Task: estimate the vdW-DF-C09 result for a neutral N-site vacancy (next to 3 Ti and 3 Zr) in HfZrTiN₃ (hafnium zirconium titanium nitride) (P3m1, No. 156) (24-atom cell).
Answer: density of electronic states g(E) within roughly 0.4 eV on either side of the Fermi level 0.384 states/eV per atom

Task: estimate the PET-OMat-S (machine-learned potential) result for a substitutional Au impurity at the Mg site (site 1 of 2) in MgZnO₂ (magnesium zinc oxide) (Pmmm, No. 47) (1 in 12).
Answer: energy of substitution 7.4 eV

Task: estimate the PBE result for the (001) surface plane of HfPtSi (hafnium platinum silicide) (Pnma, No. 62) (3.8 Å film).
Answer: surface energy per unit area 2.1 J/m^2

Q: What does PBEsol give for the (100) surface of SrRu2As2 (I4/mmm) (6.2 Å film)?
A: The electron work function is 4.0 eV.

Task: estimate the PBE+D3(BJ) result for a sheet of SnZnTe2 (R3m) (2 layers).
Answer: mean nearest-neighbour (NN) spacing 2.713 Å, geometric thickness (center to center of the outermost atoms) 13.31 Å and average interlayer spacing 8.229 Å

Task: estimate the WC result for a neutral Cd-site vacancy in CdBe₃S₂Te₂ (R3m, No. 160) (32-atom cell, from the pure elements) (remark: doubtful: it includes the strain energy of another functional's geometry).
Answer: E_form 2.6 eV

Task: estimate the LDA result for the (010) surface plane of Ti-Mo compound TiMo (Cmmm, No. 65) (13.8 Å film).
Answer: surface energy per unit area 2.5 J/m^2

Task: estimate the PBEsol result for a substitutional Cl impurity at the S site in hafnium oxysulfide (P2₁3, No. 198) (1 in 8).
Answer: lattice constant a 5.631 Å, mean distance between the dopant and its 11 nearest neighbours 2.883 Å and ΔV/V (per-atom volumes) 0.069 %

Q: What does PBEsol give for a substitutional B impurity at the C site in carbon dioxide (P3₁21, No. 152) (1 in 9)?
A: The energy of substitution is -2.8 eV.

Task: estimate the PBE+D3(BJ) result for a sheet of VSe2 (P-3m1) (4 layers) (remark: not the ground state).
Answer: net magnetization 0.1 μB/atom

Task: estimate the PBE+D3(BJ) result for NdOI (P4/nmm, No. 129).
Answer: cell volume per atom 24 Å³ per atom

Q: What does r²SCAN give for Al₂B₄P₃N₃ (C2, No. 5)?
A: The cell volume per atom is 10 Å³ per atom.

Task: estimate the LAK result for Cd₅MgS₃Te₃ (Pm, No. 6) (remark: doubtful: it includes the strain energy of another functional's geometry).
Answer: ΔE_f -0.8 eV per atom

Q: What does HSE06+D3(BJ) give for potassium triselenide (Cmc2₁, No. 36)?
A: The calculated E_g is 1.4 eV.

Task: estimate the HSE06 result for BiAsSb₆Se₁₂ (Pm, No. 6) (remark: doubtful: it includes the strain energy of another functional's geometry).
Answer: energy of mixing ΔE_mix (reference states: BiSb₃Se₆ and AsSb₃Se₆, both in space group R3m) -4.600 meV per atom

Task: estimate the LDA result for the (001) B20 cobalt monosilicide surface (P2₁3, No. 198) (4.4 Å film) (remark: doubtful: it includes the strain energy of another functional's geometry).
Answer: surface energy per unit area 2.3 J/m^2

Task: estimate the PBE result for the (112̄0) lithium aluminum disulfide surface (R3m, No. 160) (5.7 Å film).
Answer: ionisation energy 6.1 eV

Q: What does PBEsol give for a 2D sheet of alpha-germanium monoselenide (4 layers)?
A: The ionisation energy is 4.6 eV.
Measurements on GeSe (orthorhombic layered, Pnma) find an ionisation energy of 5.48 eV (XPS).

Q: What does HSE06 give for ZnCdNi₄O₈ (zinc cadmium nickel oxide) (F4̄3m, No. 216)?
A: The maximum site-projected spin moment is 1.143 Bohr magnetons.

Q: What does PBEsol give for the W-Au compound W₃Au (Fm3̄m, No. 225)?
A: The ΔE_f is 0.5 eV per atom.

Task: estimate the PBEsol result for a neutral H-site vacancy (site 1 of 2) in alpha-LiH₂N (64-atom cell).
Answer: total spin moment m_s of the cell 1 Bohr magnetons and maximum site-projected spin moment 0.210 Bohr magnetons

Task: estimate the PBE0@PBE result for a substitutional N impurity at the O site (site 5 of 8) in silicon dioxide (P1, No. 1) (6.25% N).
Answer: calculated largest energy gap near the Fermi level 3.625 eV, calculated HOMO-LUMO gap 3.461 eV, total spin moment m_s of the cell 1 Bohr magnetons and maximum site-projected spin moment 0.278 Bohr magnetons
Measurements on undoped SiO2 (quartz, P3121) find a band gap of 9.0 eV (approximate).

Task: estimate the PBE result for the (111) alpha-iron surface (8.9 Å film).
Answer: electron work function 3.6 eV
In the lab, the (111) surface of Fe (Im-3m) shows a work function of 4.3 eV (single crystal, (111) face).

Task: estimate the PBEsol0 result for a neutral Ga-site vacancy (site 1 of 2) in Sc₃Ga₂AlN₆ (scandium gallium aluminum nitride) (Cm, No. 8) (36-atom cell) (remark: doubtful).
Answer: calculated largest energy gap near the Fermi level 1.809 eV